Calculated properties

Q: What does r²SCAN give for cubic Ti2MnOs in #225?
A: The atomic volume is 14.1 Å3/atom.

Task: estimate the a search for surface states (r²SCAN) result for orthorhombic LuInO3 in #73.
Answer: calculated combined extension of occupied and unoccupied surface states into the gap 0.32 eV, calculated in-gap extent of occupied surface states above the bulk VBM 0.32 eV and calculated extent of unoccupied surface states into the band gap 0.00 eV

Task: estimate the r²SCAN result for SnGeO4 in Cmmm.
Answer: E_f -1.79 eV atom⁻¹

Task: estimate the r²SCAN result for the (131) surface of NiCuAl in Cmcm (no spin).
Answer: workfunction 4.88 eV

Task: estimate the r²SCAN+rVV10 result for tetragonal LaHg2Bi in #123.
Answer: E_f -0.63 eV atom⁻¹

Q: What does r²SCAN give for a (001) slab of tetragonal TmPd6Bi in #123?
A: The γ_surf is 1.25 J m⁻².

Q: What does r²SCAN+rVV10 give for tetragonal AgIn2AlSb2Te2 in #115?
A: The bulk elastic modulus is 48 GPa.

Q: What does r²SCAN give for orthorhombic Sc7CrHf16N16 in #69?
A: The atomic volume is 13.9 Å3/atom.

Task: estimate the r²SCAN+rVV10 result for a (112) slab of tetragonal CsPb2Cl5 in #140.
Answer: γ_surf 0.31 J m⁻²

Q: What does r²SCAN give for monoclinic Mg7Al22O40 in #8?
A: The hole polaron level depth (ε_pol − E_VBM) is 2.39 eV and the hole self-trapping energy is 1.06 eV.

Q: What does r²SCAN give for hexagonal Pt3In2 in #194?
A: The shear elastic modulus is 64 GPa and the modulus of elasticity in tension is 167 GPa.

Q: What does r²SCAN give for monoclinic La4Mg3Rh2 in #10?
A: The net spin moment is 0.00 μ_B/atom.

Task: estimate the r²SCAN result for cubic Zn(NO3)2 in #205.
Answer: shear elastic modulus 14 GPa and modulus of elasticity in tension 37 GPa

Q: What does r²SCAN+rVV10 give for the (102) surface of Ba3PdSb2 in Pnma (remark: may be polar)?
A: The γ_surf is 0.72 J m⁻².

Q: What does TASK give for KMgAsO4 in P21?
A: The calculated Eg^dir − Eg (TASK) is 0.00 eV.

Q: What does r²SCAN give for alpha-GaPO4?
A: The shear elastic modulus is 29 GPa and the modulus of elasticity in tension is 71 GPa.

Task: estimate the RPBE result for a (001) slab of tetragonal GdMn2Ge2 in #139.
Answer: H adsorption energy (RPBE) -0.32 eV, N adsorption energy (RPBE) -0.55 eV and RPBE adsorption energy of H relative to that of N 0.23 eV

Task: estimate the r²SCAN+rVV10 result for a (102) slab of tetragonal Ga4GeSb2Te in #121 (remark: about 0.3 eV more on a face of like energy).
Answer: electron affinity at the semilocal level 4.06 eV and ionization potential (semilocal DFT) 4.67 eV

Task: estimate the HSE06 result for M'-TbTaO4 (remark: 4f levels left out).
Answer: calculated band gap 5.72 eV
In the lab, TbTaO4 (C2/c) shows a band gap of 4.0 eV (optical transmittance).

Task: estimate the r²SCAN result for a (100) slab of orthorhombic BaSm2Te4 in #62.
Answer: γ_surf 0.39 J m⁻²

Q: What does r²SCAN give for a (21-30) slab of hexagonal Y2Ge in #189?
A: The γ_surf is 1.17 J m⁻².

Q: What does r²SCAN give for hexagonal NdCo4Ga in #191 (remark: 4f moments left out)?
A: The net spin moment is 0.00 μ_B/atom.
As measured, NdCo4Ga (alloy, P6/mmm) has a saturation moment per atom of 1.117 μB (4 K, magnetisation to 9 T).

Q: What does r²SCAN+rVV10 give for monoclinic Sn4SeBr6 in #8?
A: The crystallographic density Dx is 5.15 g/cm^3, the energy above the lowest-energy combination of other phases is 34 meV/atom and the cohesive energy per atom is 3.05 eV atom⁻¹.

Task: estimate the PBEsol result for the (221) surface of Nb3Sb in Pm-3n.
Answer: γ_surf 2.31 J m⁻²